First-principles data

DFT-r2SCAN run on Ag2H6As2IBr [Pm] finished: calculated band gap = 2.4 eV
WC run on Ta2W3Mo4 [P-3m1] finished: calculated band gap = 0.0 eV
DFT-HSE06 run on Be2SnSiAs4 [I-4], (110) in-plane biaxial strain of -0.8% finished: calculated band gap = 1.3 eV
DFT-HSE06 run on Pb6ZnTe7 [I4/mmm] finished: calculated band gap = 0.9 eV
RS-DDH run on orthorhombic LaScO3 [Pnma], (001) in-plane biaxial strain of -0.8% finished: calculated band gap = 6.3 eV; vs observed: unstrained LaScO3 (Pnma): band gap = 6.0 eV (onset of optical conductivity)
WC run on V2C [P-31m] finished: calculated band gap = 0.0 eV; vs observed: VC0.5 (alloy, orthorhombic, Pbcn): band gap = 0 eV (a metal, no gap)
DFT-HSE06 run on Zr6AlSn [P4/mmm] finished: calculated band gap = 0.0 eV
DFT-PBEsol run on Sc3In2GaN6 [P3m1], +3.38% shear strain between [1-100] and [0001] finished: calculated band gap = 1.3 eV
DFT-HSE06 run on Na2MgZrSe4 [P2/m], (010)-plane biaxial strain: +1%, cell clamped out of plane finished: calculated band gap = 1.5 eV
DFT-PBEsol run on BaPbTe2 [R-3m] finished: calculated band gap = 1.6 eV
B3PW91 run on Ge2TeS2Se [Cm] finished: calculated band gap = 1.8 eV
DFT-HSE06 run on Ru6ZnSi [P4/mmm] finished: calculated band gap = 0.0 eV
r2SCAN+D3(BJ) run on LuAlTa2O8 [Imm2], using the ScAlTa2O8 cell parameters finished: calculated band gap = 3.3 eV
DFT-HSE06 run on Hf3PtS3Se5 [P3m1] finished: calculated band gap = 0.7 eV
mBEEF run on PtSeTe [P3m1] finished: calculated band gap = 0.0 eV
vdW-DF-C09 run on rhombohedral BaTiO3, (10-10) in-plane biaxial strain of +3% finished: calculated band gap = 2.3 eV; vs observed: unstrained BaTiO3 (perovskite, P4mm): band gap = 3.3 eV (approximate)
HISS run on SnSi6C [Pm], (100)-plane biaxial strain: -2.25%, cell clamped out of plane finished: calculated band gap = 0.0 eV
DFT-HSE06 run on Al3P2Sb [I-4m2] finished: calculated band gap = 1.7 eV
HISS run on CrGe [P2_13], (001) in-plane biaxial strain of +0.5% finished: calculated band gap = 0.0 eV
DFT-HSE06 run on LiBaSb [P63/mmc] finished: calculated band gap = 1.3 eV
DFT-PBEsol run on GaAl2BP4 [P3m1], (0001) in-plane biaxial strain of +1.5% finished: calculated band gap = 0.6 eV
vdW-DF2 run on GaAlB2P4 [Amm2] finished: calculated band gap = 1.1 eV
DFT-HSE06 run on ordered Al0.5In0.5O [I4mm], uniaxial strain ∥ [110]: +2%, transverse dimensions constant finished: calculated band gap = 3.2 eV
DFT-r2SCAN run on Sc3S4 [I4/mmm], (100) in-plane biaxial strain of +0.8% finished: calculated band gap = 0.0 eV
DFT-PBEsol run on Na7BiO6 [R3] finished: calculated band gap = 1.3 eV
DFT-HSE06 run on MnCoSi4 [P4/mmm], using the MnOsSi4 cell parameters finished: calculated band gap = 0.0 eV
DFT-PBEsol run on Hf2PtAu [Cmmm] (remark: doubtful: it relaxed to a cell whose proportions differ from the given one's by over 8%) finished: calculated band gap = 0.0 eV
AM05 run on ordered Hf0.5Ti1.5N [Amm2] finished: calculated band gap = 0.0 eV
DFT-r2SCAN run on RbHS [Cmcm], pressure: 3 GPa, input cell: Cmcm finished: calculated band gap = 3.8 eV
DFT-r2SCAN run on K2TlTaSe4 [I-42m], (001) in-plane biaxial strain of -3.6% finished: calculated band gap = 2.3 eV
DFT-HSE06 run on MgAg2SnS4 [P-42m] finished: calculated band gap = 1.6 eV
DFT-r2SCAN run on AlSiP [P3m1], uniaxial strain ∥ [0001]: -4.5%, transverse dimensions constant finished: calculated band gap = 0.9 eV